Li4ZrTiSi2O10 (space group P4mm), +1.2% biaxial strain in the (001) plane | rigid-ion Morse (force field) | volume 10.5 Å³ per atom
AuPd (space group R-3m), ε<sub>biax</sub> = +0.5% in the (0001) plane | PET-OMAD-S (machine-learned potential) | volume 15.8 Å³ per atom
η2-CuAl, ε<sub>biax</sub> = +2.4% in the (100) plane | PET-OMat-S (machine-learned potential) | volume 14.4 Å³ per atom [experimental value: unstrained CuAl (C2/m): volume = 14.03 Å³/atom (diffraction)]
W<sub>2</sub>Ta (space group Fmmm), ε<sub>biax</sub> = -1.2% in the (001) plane | MACE-MPA-0 (machine-learned potential) | volume 16.6 Å³ per atom
PtH<sub>4</sub> (space group I4<sub>1</sub>md) | DFT (PBEsol) | volume 7.7 Å³ per atom
AlGa<sub>2</sub>AsSb<sub>2</sub> (space group Imm2) | r2SCAN meta-GGA | volume 26.8 Å³ per atom
Ru2CoNiAl4 (space group R-3m), +2.4% uniaxial strain along [0001] | PET-OMat-S (machine-learned potential) | volume 12.8 Å³ per atom
ordered W<sub>0.5</sub>Mo<sub>0.5</sub>O<sub>3</sub> (space group P4mm), under 6 GPa pressure | MACE-MPA-0 (machine-learned potential) | volume 14.0 Å³ per atom
InSc<sub>2</sub> (space group P6<sub>3</sub>/mmc), ε<sub>biax</sub> = +1% in the (11-20) plane | DFT (PBEsol) | volume 22.6 Å³ per atom
BeSiN<sub>2</sub> (space group P-6m2) | PET-OMat-S (machine-learned potential) | volume 9.7 Å³ per atom [experimental value: BeSiN2 (Pna21): volume = 8.36 Å³/atom (diffraction)]
BiRh<sub>2</sub> (space group Fm-3m) | DFT-LDA | volume 18.8 Å³ per atom
In<sub>4</sub>TeSe<sub>2</sub>S (space group Fmm2), ε<sub>biax</sub> = -3% in the (001) plane | DFT (PBEsol) | volume 26.1 Å³ per atom